First-principles data

## AgCuIn (space group Imm2), at 3 GPa
r²SCAN results
computed bandgap energy: 0.00 eV

## ordered In0.5Al0.5N (space group P3m1), on the lattice of GaAlN2
r²SCAN results
computed bandgap energy: 1.04 eV
observed: In0.5Al0.5N (alloy, wurtzite, P63mc): optical gap = 2.56 eV (film, sputtered on sapphire, degenerate n-type 10^20-10^21 cm-3, Burstein-Moss shifted)

## Ta3NbO10 (space group Amm2), +0.8% biaxial strain in the (001) plane
GGA-PBEsol results
computed bandgap energy: 2.58 eV

## InGa2AlS6 (space group Cm)
HSE06@PBE results
computed bandgap energy: 1.90 eV

## Y2GeSiO7 (space group Cm), +3% uniaxial strain along [001], other dimensions held
GGA-PBE results
computed bandgap energy: 4.23 eV

## AgNi (space group Cmmm)
GGA-PBEsol results
computed bandgap energy: 0.00 eV

## ordered InP0.5As0.25Sb0.25 (space group P-4m2), at 2 GPa
HSE results
computed bandgap energy: 0.59 eV

## NiPtGeSi (space group Pmn21), +0.75% shear strain between [100] and [010]
LDA results
computed bandgap energy: 0.00 eV

## ordered NaSbTe0.5Se1.5 (space group Pm)
HSE06@PBE results
computed bandgap energy: 1.23 eV

## Ga5InN6 (space group Cm)
HSE06@PBE results
computed bandgap energy: 2.48 eV

## hexagonal gallium phosphide
HSE06@PBE results
computed bandgap energy: 2.16 eV
observed: GaP (P63mc): band gap = 2.19 eV (nanostructure, film, 10 K, photoluminescence excitation)

## ordered KAgSe0.5Te0.5 (space group P4mm)
HSE06@PBE results
computed bandgap energy: 1.44 eV

## Sc2H3P3O9 (space group P63/m), +0.75% biaxial strain in the (0001) plane
GGA-PBE results
computed bandgap energy: 4.63 eV

## Co11HfY (space group Imm2), +3.38% shear strain between [001] and [010]
GGA-PBEsol results
computed bandgap energy: 0.00 eV

## HfZrPbBaO6 (space group Pmm2), on the lattice of BaPbZrTiO6
GGA-PBE results
computed bandgap energy: 3.47 eV

## Zn2CdHgTe4 (space group P-42m)
GGA-PBE results
computed bandgap energy: 0.30 eV

## AlNbN2 (space group P3m1)
WC results
computed bandgap energy: 0.00 eV

## antiperovskite tetrairon nitride, spins ferromagnetic
rSCAN results
computed bandgap energy: 0.00 eV

## lithium fluoride
WC results
computed bandgap energy: 9.12 eV
observed: band gap = 13.6 eV (direct, at zone centre)

## ordered Cd0.5Zn0.5Te (space group P-4m2), -1.6% uniaxial strain along [001]
HSE06@PBE results
computed bandgap energy: 1.49 eV

## Sr4Te3Se (space group Pm-3m)
LDA results
computed bandgap energy: 1.79 eV

## GeSi2O6 (space group C222), +2% biaxial strain in the (100) plane
HSE06@PBE results
computed bandgap energy: 6.33 eV

## Ni3Fe (space group Pmmn)
LDA results
computed bandgap energy: 0.00 eV

## Al2InScO6 (space group R3)
GGA-PBEsol results
computed bandgap energy: 3.70 eV

## cadmium chloride (space group R-3m)
HSEsol results
computed bandgap energy: 4.53 eV
observed: band gap = 6.4 eV (single crystal, near-normal-incidence reflectance)

## SnHfPb2O6 (space group Pmm2)
HSE results
computed bandgap energy: 3.50 eV

## CuV2S4 (space group Fd-3m), at 1.5 GPa
GGA-PBEsol results
computed bandgap energy: 0.00 eV
observed: CuV2S4 (spinel, Fd-3m) at ambient pressure: band gap = 0 eV (a metal, no gap)

## Sn3Se5S, 2D sheet, +1% biaxial strain in its plane
GGA-PBE results
computed bandgap energy: 0.93 eV

## Ge7C (space group P-43m)
AM05 results
computed bandgap energy: 0.00 eV

## ScZrCo2In (space group Cmmm)
r²SCAN results
computed bandgap energy: 0.00 eV

## TaNbW2Se8 (space group Pmm2), -1.6% biaxial strain in the (010) plane
GFN1-xTB (tight binding) results
computed bandgap energy: 0.00 eV

## Y3CF5 (space group P-62m), at 2 GPa
HSE06@PBE results
computed bandgap energy: 2.09 eV